Computed values

crystal & space group & system & theory & remark & magnetic moment [μB/atom] & experiment \\
\hline
cubic CrRh2Sn & Fm-3m, #225 & - & optB86b-vdW & - & 1.0 & - \\
double perovskite Ba2MnWO6 & - & - & DFT-LDA & not the ground state & 0.5 & - \\
Magnéli phase V9O17 & - & - & r2SCAN-L & - & 0.4 & - \\
monoclinic Ca2MnS3 & C2/m, #12 & - & GGA-PBEsol & - & 0.0 & - \\
rhombohedral VBO3 & R-3, #148 & - & GGA-PBEsol & not the ground state & 0.0 & VBO3 (R-3c): net moment = 0.362 μB/atom (from static magnetisation) \\
trigonal TaMoCo4 & P-3m1, #164 & - & PBEsol+SOC & - & 0.5 & - \\
rhombohedral SrB2MnO6 & R-3, #148 & spins parallel & vdW-DF2 & - & 0.3 & - \\
tetragonal TmMn2Ge2 & I4/mmm, #139 & +3% biaxial strain in the (110) plane & HSE03 & - & 1.9 & - \\
PuGa & I4/mmm & - & v2-sregTM & - & 2.7 & - \\
monoclinic KFeSe2 & C2/c, #15 & +1.5% biaxial strain in the (001) plane & HSE & - & 0.0 & - \\
orthorhombic Y2Ir2Co & Immm, #71 & at 15 GPa & GGA-PBEsol & - & 0.2 & - \\
tetragonal La2FeIr4Sn3 & P-4m2, #115 & on the lattice of La2FeIr4Ge3 & GGA-PBEsol & - & 0.2 & - \\